DFT results

| Formula | Symmetry | Case | Theory | Calculated direct gap Eg,dir [eV] | experiment |
|---|---|---|---|---|---|
| AlAsInSb (11-20) surface | No. 156 | 6.5 Å film | HSEsol | 1.613 | - |
| tetragonal zircon bismuth vanadate | No. 141 | - | PBE | 2.653 | - |
| CaV2O6 (calcium metavanadate) | No. 12 | - | PBE | 2.781 | - |
| AlAs2Ga3Sb2 (11-20) surface | No. 156 | 4.2 Å film | PBE | 1.579 | - |
| GaIn2P3 (100) surface | No. 119 | 4.0 Å film | HSE06@PBE | 2.274 | - |
| ordered CdSe0.4Te0.6 (100) surface | No. 119 | 9.0 Å film | PBEsol+D3 | 1.428 | - |
| CaZrS3 (calcium zirconium sulfide) | No. 62 | - | HSE06@PBE | 1.478 | - |
| cubic silver oxide (111) surface | No. 224 | 11.1 Å film | r2SCAN | 0.564 | bulk Ag2O (Pn-3m): band gap 1.2 eV |
| Pb2Se3Sn (100) surface | No. 71 | 8.5 Å film | HSE06 | 1.540 | Pb2Se3Sn (alloy, Fm-3m): band gap 0.1 eV (film, doped, 2 K, infrared Landau-level magneto-spectroscopy) |
| BiSbS3 | Cm | - | HSE06@PBE | 1.176 | - |
| ordered Ga0.75Al0.25Sb | No. 156 | - | HSE06@PBE | 0.732 | - |
| 3C-silicon carbide | No. 216 | - | HSE06@PBE | 5.770 | smallest direct gap 6.0 eV (3C, 298 K) |
| LiN3Na2O6 (010) surface | No. 44 | 10.3 Å film | PBE+D4 | 2.493 | - |
| AlAs3GaIn | - | (100)-oriented film, about 8 Å thick ({100} on the underlying tetragonal axes) | HSE06@PBE | 1.779 | - |
| 1T-tin diselenide | - | 2D form, 4 layers | HSE06@PBE | 1.478 | bulk SnSe2 (P-3m1): smallest direct gap 1.62 eV (optical measurement) |
| rocksalt barium selenide (110) surface | No. 225 | 4.7 Å film | PBE | 2.456 | bulk BaSe (NaCl type, Fm-3m): smallest direct gap 3.66 eV (single crystal, 2 K, direct gap at X point) |